## LaV3O9 in P21/m
r²SCAN results
energy of formation: -2.8 eV per atom

## BaMg2RhH8 in P-3m1
r²SCAN+rVV10 results
energy of formation: -0.4 eV per atom

## K2Au2SbTe in P-6m2
r²SCAN+rVV10 results
energy of formation: -0.6 eV per atom

## Zn2Se4O9 in C2
r²SCAN+rVV10 results
energy of formation: -1.0 eV per atom

## zinc phosphorus triselenide in R-3
vdW-DF3-opt2 results
energy of formation: -0.3 eV per atom

## silver bismuth ditelluride in R-3m
HSE06 results
energy of formation: -0.2 eV per atom

## LiYCSe in P21/c
r²SCAN+rVV10 results
energy of formation: -1.2 eV per atom

## YNiAl2 in Cmcm
r²SCAN results
energy of formation: -0.7 eV per atom

## Zr2Cu in I4/mcm
r²SCAN results
energy of formation: -0.1 eV per atom
expt.: Zr2Cu (I4/mmm): formation enthalpy = -32.85 kJ/mol, or -0.1135 eV/atom (high-temperature calorimetry)

## RbHSeO3 in P1
r²SCAN results
energy of formation: -1.3 eV per atom

## LiYbBi in Pnma
r²SCAN+rVV10 results
energy of formation: -0.9 eV per atom

## AgPb2Br5 in C2/c
r²SCAN+rVV10 results
energy of formation: -0.9 eV per atom